Calculated properties

Formula & Symmetry & Functional & Bulk modulus [GPa] & expt. \\
\hline
BeAg2PbSe4 & I-4 & DFT-PBEsol & 57 & - \\
LuAuSTe & R-3m & rVV10 & 45 & - \\
Ti2CuSn & P4/mmm & DFT-PBEsol & 130 & - \\
Sc6IrRuPt4 & C2/m & PET-OMAD-S (machine-learned potential) & 144 & - \\
VCoSi & P-62m & DFT-PBEsol & 228 & - \\
BSi2P & I-42d & DFT-PBEsol & 124 & - \\
ordered GeS0.2Se0.4Te0.4 & R3m & PET-OMAD-S (machine-learned potential) & 43 & - \\
Ba2AuO2Cl & R-3m & DFT-PBEsol & 47 & - \\
CaZrO3 & R3c & rigid-ion Morse (force field) & 184 & CaZrO3 (Pnma): bulk modulus = 154 GPa \\
ZnAg5 & P4/mmm & DFT-PBEsol & 117 & - \\
InGaAl2Sb3As & Cm & PET-OMat-S (machine-learned potential) & 48 & - \\
Mg2Zn4Se5Te & P3 & DFT-PBEsol & 55 & - \\
Mg2CdHgTe4 & I-4 & HISS+SOC & 41 & - \\
Mg2ScAg & F-43m & MACE-MPA-0 (machine-learned potential) & 59 & - \\
CaV2O6 & C2/m & DFT-PBEsol & 28 & bulk modulus = 49.1 GPa (powder, high-pressure synchrotron X-ray diffraction) \\
CaGa2Se4 & I422 & PET-OMAD-S (machine-learned potential) & 36 & - \\